| crystal | space group | method | remark | result | measured |
|---|---|---|---|---|---|
| CaP2 | P2_1/m | PBEsol | - | volume per atom 19 A^3/atom | - |
| Cr2CaAs2 | P-3m1 | SCAN | not the ground state; doubtful: it includes the strain energy of another functional's geometry | E_form -0.7 eV per atom | - |
| PbAg2SeTe2 | Cmc2_1 | HSE06 | - | E_form -0.1 eV per atom | - |
| CdCs2S2 | Ibam | LC-ωPBE+SOC | - | calculated E_gap 8.2 eV | - |
| dicobalt boride | C2/m | r2SCAN+rVV10 | - | density of electronic states g(E) within roughly 0.2 eV on either side of the Fermi level 0.680 states/eV per atom; spin polarisation of the electronic states near the Fermi level -56.04 %; largest local magnetic moment (spin contribution) 1.450 μB | Co2B (I4/mcm): ordered moment 0.764 μB (for Co, saturation magnetization) |
| Au2Mo3 | I4/mmm | PBEsol | without LO-TO splitting | top zone-centre optical mode 260 cm^-1 | - |
| Ga2SrH6 | R3m | GAM | - | calculated E_gap 2.4 eV | - |
| AlB3As2P2 | Fmm2 | HSE06 | - | volume per atom 15 A^3/atom | - |